Computed values

1. cubic BN: PBE+D3 arithmetic mean of the Voigt and Reuss shear moduli 389.7 GPa, Young's modulus (Voigt–Reuss–Hill average) 870.9 GPa, C11 791.7 GPa, C12 173.3 GPa, C44 454.9 GPa [experimental value: shear modulus 405 GPa (cubic (c-BN)), Young's modulus 850 GPa (cubic, ceramic, 298 K), C11 820 GPa, C12 190 GPa (cubic, 298 K), C44 480 GPa (cubic)]
2. HfTa2Nb2N5 in R3m: PET-OMat-S (machine-learned potential) arithmetic mean of the Voigt and Reuss shear moduli 77.97 GPa, Young's modulus (Voigt–Reuss–Hill average) 214.1 GPa, C11 386.0 GPa, C12 203.1 GPa, C13 257.1 GPa, C33 320.4 GPa
3. YZnSn in Imma: PET-OMat-S (machine-learned potential) arithmetic mean of the Voigt and Reuss shear moduli 17.38 GPa, Young's modulus (Voigt–Reuss–Hill average) 47.54 GPa
4. ordered Ga0.5Al0.5Sb in R3m: PBE arithmetic mean of the Voigt and Reuss shear moduli 29.46 GPa, Young's modulus (Voigt–Reuss–Hill average) 72.90 GPa, C11 90.18 GPa, C12 26.51 GPa, C13 21.96 GPa, C33 94.86 GPa
5. CrFeB8 in P2/m: MACE-MPA-0 (machine-learned potential) arithmetic mean of the Voigt and Reuss shear moduli 201.2 GPa, Young's modulus (Voigt–Reuss–Hill average) 485.4 GPa
6. rock-salt MgS in Fm-3m: r2SCAN arithmetic mean of the Voigt and Reuss shear moduli 58.33 GPa, Young's modulus (Voigt–Reuss–Hill average) 141.2 GPa, C11 153.9 GPa, C12 44.69 GPa, C44 60.96 GPa
7. wurtzite GaSb in P63mc, same cell size and shape as AlSb: AM05 arithmetic mean of the Voigt and Reuss shear moduli 30.65 GPa, Young's modulus (Voigt–Reuss–Hill average) 75.54 GPa, C11 92.48 GPa, C12 29.75 GPa, C13 18.32 GPa, C33 105.7 GPa [experimental value: unstrained GaSb (sphalerite, F-43m): Young's modulus 76 GPa; unstrained GaSb (zincblende, F-43m): shear modulus 35.4 GPa (isotropic polycrystal average)]
8. ordered W0.5Mo0.5STe in P-6m2: LDA arithmetic mean of the Voigt and Reuss shear moduli 41.16 GPa, Young's modulus (Voigt–Reuss–Hill average) 100.8 GPa, C11 184.1 GPa, C12 64.24 GPa, C13 16.17 GPa, C33 70.10 GPa
9. MgHfHg6 in P-6m2: PET-OMat-S (machine-learned potential) arithmetic mean of the Voigt and Reuss shear moduli 6.24 GPa, Young's modulus (Voigt–Reuss–Hill average) 18.09 GPa, C11 62.68 GPa, C12 61.27 GPa, C13 46.08 GPa, C33 108.0 GPa
10. Pb3CGe2 in Cm: PET-MAD-S 1.6 (machine-learned potential) arithmetic mean of the Voigt and Reuss shear moduli 20.88 GPa, Young's modulus (Voigt–Reuss–Hill average) 55.18 GPa, νH 0.321, polycrystalline longitudinal sound velocity 3.168 km/s, polycrystalline transverse sound velocity 1.626 km/s, θD^el 180.1 K
11. Fe5CoPtCu in P4/mmm: SevenNet-0 (machine-learned potential) arithmetic mean of the Voigt and Reuss shear moduli 26.37 GPa, Young's modulus (Voigt–Reuss–Hill average) 75.36 GPa, C11 187.6 GPa, C12 186.7 GPa, C13 157.4 GPa, C33 214.5 GPa
12. B20 CoSi: PET-MAD-S 1.6 (machine-learned potential) arithmetic mean of the Voigt and Reuss shear moduli 120.1 GPa, Young's modulus (Voigt–Reuss–Hill average) 303.2 GPa, C11 369.0 GPa, C12 134.1 GPa, C44 122.0 GPa, νH 0.262 [experimental value: C11 354.3 GPa (single crystal, 6.5 K, sound velocities), C12 131.3 GPa (single crystal, 300 K), C44 115.9 GPa (single crystal, 300 K)]
13. Fe9Co5Ni2 in P4/mmm: MEAM (force field) arithmetic mean of the Voigt and Reuss shear moduli 67.05 GPa, Young's modulus (Voigt–Reuss–Hill average) 181.2 GPa, C11 230.4 GPa, C12 188.6 GPa, C13 191.0 GPa, C33 228.9 GPa
14. Ag9Au5 in P3m1: PET-OMAD-S (machine-learned potential) arithmetic mean of the Voigt and Reuss shear moduli 37.47 GPa, Young's modulus (Voigt–Reuss–Hill average) 102.7 GPa, C11 188.5 GPa, C12 111.3 GPa, C13 97.33 GPa, C33 193.4 GPa
15. Co7GeSi in P3m1: MACE-MPA-0 (machine-learned potential) arithmetic mean of the Voigt and Reuss shear moduli 59.44 GPa, Young's modulus (Voigt–Reuss–Hill average) 163.8 GPa, C11 363.3 GPa, C12 182.6 GPa, C13 129.8 GPa, C33 393.0 GPa
16. ordered ZnS0.5Se0.25Te0.25 in P3m1: SevenNet-0+D3(BJ) (machine-learned potential) arithmetic mean of the Voigt and Reuss shear moduli 19.38 GPa, Young's modulus (Voigt–Reuss–Hill average) 52.94 GPa, C11 92.99 GPa, C12 56.70 GPa, C13 45.24 GPa, C33 110.6 GPa
17. clausthalite (PbSe): PBE arithmetic mean of the Voigt and Reuss shear moduli 27.48 GPa, Young's modulus (Voigt–Reuss–Hill average) 69.02 GPa, C11 116.7 GPa, C12 12.33 GPa, C44 17.36 GPa, νH 0.256 [experimental value: shear modulus 26.2 GPa (isotropic average of measured elastic constants), Young's modulus 64.3 GPa (polycrystal, resonant ultrasound spectroscopy), C11 117.8 GPa (cubic, single crystal, 298 K), C12 19.3 GPa (rock salt, 298 K), C44 15.53 GPa (cubic, single crystal, 298 K), Poisson's ratio 0.27 (polycrystal, PECS sintered)]
18. YZr2Ni3Al3 in Ima2: PET-OMat-S (machine-learned potential) arithmetic mean of the Voigt and Reuss shear moduli 51.73 GPa, Young's modulus (Voigt–Reuss–Hill average) 134.8 GPa, maximum zone-centre vibrational frequency of the computational cell 328.9 cm^-1, configurational energy (Amm2 ordering taken as zero) -13.85 meV atom⁻¹
19. rock-salt SnS: r2SCAN arithmetic mean of the Voigt and Reuss shear moduli 33.70 GPa, Young's modulus (Voigt–Reuss–Hill average) 85.09 GPa, C11 146.3 GPa, C12 16.39 GPa, C44 21.01 GPa, νH 0.263 [experimental value: SnS (Pnma): shear modulus 14.5 GPa (ultrasonic pulse echo), Young's modulus 39.6 GPa (ultrasonic pulse echo), Poisson's ratio 0.251 (polycrystal, 97% dense, ultrasonic longitudinal and transverse speeds)]
20. ordered Sn0.125Ge0.125Si0.75 in R3m: PBE arithmetic mean of the Voigt and Reuss shear moduli 51.60 GPa, Young's modulus (Voigt–Reuss–Hill average) 126.1 GPa, C11 150.6 GPa, C12 41.96 GPa, C13 34.41 GPa
21. rock-salt NaCl in Fm-3m, same cell size and shape as AgCl: PBEsol arithmetic mean of the Voigt and Reuss shear moduli 18.75 GPa, Young's modulus (Voigt–Reuss–Hill average) 48.36 GPa, C11 84.32 GPa, C12 15.25 GPa, C44 12.15 GPa [experimental value: NaCl (Fm-3m): C44 13.3 GPa (at 4.2 K, on a single crystal); unstrained NaCl (Fm-3m): Young's modulus 42 GPa (single crystal, whisker, along its axis), C11 48.7 GPa (single crystal, 300 K); unstrained NaCl (halite, Fm-3m): shear modulus 15 GPa; unstrained NaCl (rock-salt, Fm-3m): C12 13 GPa (298 K)]
22. ordered RuGe0.25Si0.75 in R3: PET-OMat-S (machine-learned potential) arithmetic mean of the Voigt and Reuss shear moduli 82.46 GPa, Young's modulus (Voigt–Reuss–Hill average) 215.7 GPa, C11 319.4 GPa, C12 133.3 GPa, C13 110.3 GPa, C33 335.2 GPa
23. B2 CoAl: EAM (force field) arithmetic mean of the Voigt and Reuss shear moduli 30.33 GPa, Young's modulus (Voigt–Reuss–Hill average) 84.48 GPa, C11 140.6 GPa, C12 126.8 GPa, C44 71.41 GPa, νH 0.393 [experimental value: Young's modulus 294 GPa (B2)]
24. SnGe in F-43m: LDA arithmetic mean of the Voigt and Reuss shear moduli 32.55 GPa, Young's modulus (Voigt–Reuss–Hill average) 81.78 GPa, C11 86.92 GPa, C12 40.49 GPa, C44 40.81 GPa